First-principles data

| Compound | Symmetry | System | Theory | Result | measured |
|---|---|---|---|---|---|
| MgSb<sub>2</sub> | Pna2<sub>1</sub>, no. 33 | - | DFT (PBEsol) | electron effective mass 0.46 m_e | - |
| Al<sub>2</sub>CuAgO<sub>4</sub> | P-6m2, no. 187 | - | r2SCAN meta-GGA | lowest optical phonon at the zone centre (negative if imaginary) 63.94 cm⁻¹; mean electronic relative permittivity 5.298; long-wavelength refractive index (mean over directions) 2.302; birefringence (extraordinary less ordinary index) -0.216 | - |
| Ti<sub>2</sub>WC<sub>2</sub>Si | P6<sub>3</sub>/mmc, no. 194 | - | DFT-LDA | volume 11.6 Å³/atom | - |
| ordered Mg<sub>0.5</sub>Zn<sub>0.5</sub>O | P4/nmm, no. 129 | - | PET-OMat-S (machine-learned potential) | volume 9.9 Å³/atom | - |
| Pt<sub>2</sub>Nb | Immm, no. 71 | - | DFT (PBEsol) | volume 15.5 Å³/atom | volume = 15.60 Å³/atom (diffraction) |
| ordered Cd<sub>0.25</sub>Hg<sub>0.75</sub>Se<sub>0.5</sub>S<sub>0.25</sub>Te<sub>0.25</sub> | Cm, no. 8 | - | Stillinger-Weber (force field) | lowest optical phonon at the zone centre (negative if imaginary) 61.68 cm⁻¹ | - |
| 1T-HfS2 | P-3m1 | at 2 GPa | evGW0@PBEsol | computed band gap 1.93 eV | HfS2 (1T layered, P-3m1) at ambient pressure: band gap = 2.0 eV |
| Au<sub>2</sub>Nb | P6/mmm, no. 191 | - | r2SCAN meta-GGA | density of states within about 0.2 eV of the Fermi level 0.287 states/eV per atom; mean Fermi velocity 6.587 10⁵ m/s | - |